AgZn2AlSe4 [I-42m]
functional: an optimally tuned hybrid with spin-orbit coupling
calculated band gap: 2.73 eV

In27As26N [P1]
functional: HSE06 hybrid DFT
calculated band gap: 0.21 eV

CsCdAuS2 [Cmme]
functional: r2SCANh
calculated band gap: 3.19 eV
experimental value: CsCdAuS2 (orthorhombic): band gap = 3.06 eV

Li3CoFe2O6 [C2/m]
functional: HSE06 hybrid DFT
calculated band gap: 3.18 eV

Nb2VC3 [C2/m]
functional: r2SCAN meta-GGA
calculated band gap: 0.00 eV

Cd2TeSe [P-4m2]
functional: HSE06 hybrid DFT
calculated band gap: 1.36 eV

Sr2Bi2S5 [Pnma]
functional: HSE06+D3
calculated band gap: 1.79 eV

Ag2Ga2TeS3 [C2]
functional: HSE06 with spin-orbit coupling
calculated band gap: 1.86 eV

Li6Er(BO3)3 [P2_1/c]
functional: r2SCAN meta-GGA
remark: 4f levels left out
calculated band gap: 5.44 eV

GdV2O4 [Imma]
functional: HSE06 hybrid DFT
calculated band gap: 1.27 eV

Ti8Sn [Cmcm]
functional: r2SCAN+rVV10
calculated band gap: 0.00 eV

In32P31S [P-43m]
functional: r2SCAN+rVV10
calculated band gap: 0.00 eV

CrSiS3 [R-3]
functional: HSE06 hybrid DFT
calculated band gap: 2.49 eV

MgBe2Se3 [Cc]
functional: r2SCAN meta-GGA
calculated band gap: 3.18 eV

LaP5 [P21/m]
functional: r2SCAN meta-GGA
calculated band gap: 0.10 eV

SrTeO4 [Pbcn]
functional: DD-r2SCANH with spin-orbit coupling
calculated band gap: 6.08 eV

Al2Te3 [R-3m]
functional: HSE06 hybrid DFT
calculated band gap: 0.00 eV
experimental value: Al2Te3 (phase not stated): band gap = 2.4 eV

MgGa2SiN4 [I-42m]
functional: evGW0
calculated band gap: 4.82 eV

Sr3N2 [Ia-3]
functional: r2SCAN meta-GGA
calculated band gap: 0.71 eV

Zr2N2S [P6_3/mmc]
functional: HSE06 hybrid DFT
calculated band gap: 1.42 eV
experimental value: Zr2N2S (P63/mmc): optical gap = 2.9 eV (film, nanostructure, 99 nm, ellipsometry)

Pd3Se4 [R-3m]
functional: r2SCAN meta-GGA
calculated band gap: 0.18 eV

Sc4Mn4Si7 [I4/mmm]
functional: r2SCAN meta-GGA
calculated band gap: 0.00 eV

As2TeSe2 [C2/m]
functional: r2SCAN+rVV10
calculated band gap: 0.72 eV
experimental value: As2TeSe2 (amorphous): optical gap = 1.0 eV (298 K, glass; edge at 15% transmission, 0.178 cm thick (absorption about 8 cm-1), optical transmission)

Ti8NbV15O56 [R3]
functional: HSE06 hybrid DFT
calculated band gap: 3.46 eV